First-principles data

1. Ba5In4Te4S7 (Imm2): rev-vdW-DF2 lattice constant a 4.392 Å, lattice constant b 39.075 Å, lattice constant c 7.356 Å; vs experiment: a = 4.376, b = 39.11, c = 7.345 Å (293 K, diffraction, on the paper's own axes)
2. melilite-type Sr$_{2}$CdGe$_{2}$OS$_{6}$: SCAN lattice constant a 9.626 Å, lattice constant c 6.215 Å; vs experiment: a = 9.592 Å (tetragonal)
3. Heusler Ru$_{2}$HfSn (Fm$\bar{3}$m, cubic): optB86b-vdW lattice constant a 6.402 Å
4. β-K$_{2}$CrO$_{4}$: DFT (LDA) lattice constant a 7.445 Å, lattice constant b 5.648 Å, lattice constant c 10.052 Å; vs experiment: a = 7.663, b = 5.922, c = 10.388 Å (diffraction, on the paper's own axes)
5. hexagonal Fe$_{2}$(SeO$_{3}$)$_{3}$ (P6$_{3}$/m, hexagonal): r²SCAN+rVV10 lattice constant a 7.804 Å, lattice constant c 7.318 Å; vs experiment: a = 7.872, c = 7.326 Å (single crystal, single-crystal X-ray diffraction)
6. rhombohedral CsYTe$_{3}$O$_{8}$ (R$\bar{3}$, rhombohedral): LAK lattice constant a 7.399 Å, lattice constant c 29.455 Å; vs experiment: a = 7.377, c = 28.933 Å (298 K, diffraction)
7. cubic CoP$_{3}$ (Im$\bar{3}$, cubic): r²SCAN+D4 lattice constant a 7.664 Å; vs experiment: a = 7.707 Å (skutterudite, 298 K)
8. zinc-blende GaAs: vdW-DF-cx lattice constant a 5.673 Å; vs experiment: a = 5.654 Å (zincblende)
9. orthorhombic Ba$_{2}$BiInSe$_{5}$ (Cmc2$_{1}$, orthorhombic): DFT-HSE06 lattice constant a 4.325 Å, lattice constant b 19.306 Å, lattice constant c 13.345 Å; vs experiment: a = 4.328, b = 19.117, c = 13.181 Å (293 K, diffraction, on the paper's own axes)
10. YSAG (Y$_{3}$Sc$_{2}$Al$_{3}$O$_{12}$): BEEF-vdW lattice constant a 12.457 Å; vs experiment: a = 12.271 Å (garnet)
11. chalcopyrite AgGaTe$_{2}$: RPBE lattice constant a 6.512 Å, lattice constant c 12.464 Å; vs experiment: a = 6.29 Å (chalcopyrite, X-ray diffraction)
12. CdI2-type CoBr$_{2}$: r²SCAN+U+rVV10 lattice constant a 3.745 Å, lattice constant c 6.101 Å; vs experiment: a = 3.728 Å (CdI2 type)